Calculated properties

Within DFT (LDA), Cd3Be3S2Se4 (P3m1) is found to have a theoretical band gap Eg of 0.9 eV.

Within DFT-HSE06, MgCuAgZn6 (Cm) (biaxial ε∥ = +0.75%, (010) plane) is found to have a theoretical band gap Eg of 0.0 eV.

Within DFT-HSE06, BaAs (P63/mmc) is found to have a theoretical band gap Eg of 0.0 eV.

Within DFT-HSE06, ZnS (P63mc) (at p = 2.5 GPa) is found to have a theoretical band gap Eg of 3.6 eV. Measurements on ZnS (phase not stated) at ambient pressure find a band gap of 3.7 eV (0 K).

Within DFT (LDA), Co2Sn3 (P-3m1) is found to have a theoretical band gap Eg of 0.0 eV.

Within PBE0, C18H8N4S2 (C2/m) is found to have a theoretical band gap Eg of 2.3 eV.

Within DFT-HSE06, pyrite-type ZnO2 (+3% uniaxial deformation along [111], cell otherwise fixed) is found to have a theoretical band gap Eg of 4.3 eV. As measured, ZnO2 (Pa-3) has a band gap of 4.5 eV (nanostructure, optical measurement).

Te2O2SeS (Pm) was studied in CAM-B3LYP, where its theoretical band gap Eg equals 5.0 eV.

Within MS-PBEl, PtMo2Se2Te4 (P-6m2) (under biaxial strain of +2% in the (0001) plane, other dimensions fixed) is found to have a theoretical band gap Eg of 0.0 eV.

perovskite KNiF3 (Pm-3m) (under biaxial strain of +1.5% in the (001) plane, other dimensions fixed) was studied in TPSS, where its theoretical band gap Eg equals 2.1 eV. In experiments on unstrained KNiF3 (cubic perovskite, Pm-3m), the band gap is 6.2 eV (approximate value).

Sr2ZrTaO6 (Fm-3m) (-1.5% uniaxial deformation along [110], cell otherwise fixed) was studied in DFT-PBEsol, where its theoretical band gap Eg equals 0.0 eV.

ordered Cd0.25Hg0.25Zn0.5Te (Pm) was studied in DFT-PBEsol, where its theoretical band gap Eg equals 0.4 eV.

Ge7Si6C (R3m) was studied in DFT-r2SCAN, where its theoretical band gap Eg equals 0.0 eV.

ordered Cd0.4Hg0.2Zn0.4Te (R3m) (R3m chemical order, 20% hetero-pairs) was studied in DFT-r2SCAN, where its theoretical band gap Eg equals 0.7 eV.

PbB2O3F2 (P31m) was studied in LDA (VWN), where its theoretical band gap Eg equals 5.2 eV.

ordered Mg0.4Zn0.6Se0.6Te0.4 (Cm) was studied in DFT-HSE06, where its theoretical band gap Eg equals 2.4 eV.